{"compound": "CsPbBr2Cl", "space_group": "P4/mmm", "system": "-1.6% biaxial strain in the (100) plane", "method": "PBE", "calculated smallest direct gap [eV]": 1.517, "observed": "unstrained CsPbBr2Cl (alloy, Pnma): band gap 2.59 eV"}
{"compound": "LiBiO2", "space_group": "R-3m, no. 166", "method": "LDA", "volume per atom [Å^3/atom]": 13.0, "observed": "LiBiO2 (Ibam): volume 14.51 Å³/atom (diffraction)"}
{"compound": "ThSbTe", "space_group": "P4/nmm, no. 129", "method": "r2SCAN", "volume per atom [Å^3/atom]": 30.3}
{"compound": "MoSiC2", "space_group": "P-4m2, no. 115", "method": "PBEsol", "volume per atom [Å^3/atom]": 11.6}
{"compound": "lead tetrafluorostannate", "space_group": "C2221, no. 20", "system": "+2% biaxial strain in the (010) plane, other dimensions held", "method": "LDA", "calculated smallest direct gap [eV]": 3.163, "observed": "unstrained PbSnF4 (fluorite, Fm-3m): band gap 3.5 eV (quenched to room temperature)"}
{"compound": "Fe4P", "space_group": "P-43m, no. 215", "method": "AM05", "remark": "doubtful: it includes the strain energy of another functional's geometry", "ΔHf [eV per atom]": 0.58}
{"compound": "Mn3Co3Ni2N2", "space_group": "P4mm, no. 99", "method": "PBEsol", "total magnetic moment per atom [μB/atom]": 1.18}
{"compound": "LiICl2", "space_group": "R-3m", "system": "at 4.5 GPa", "method": "PBE+D3(BJ)", "(V − V0)/V0 [%]": -21.33}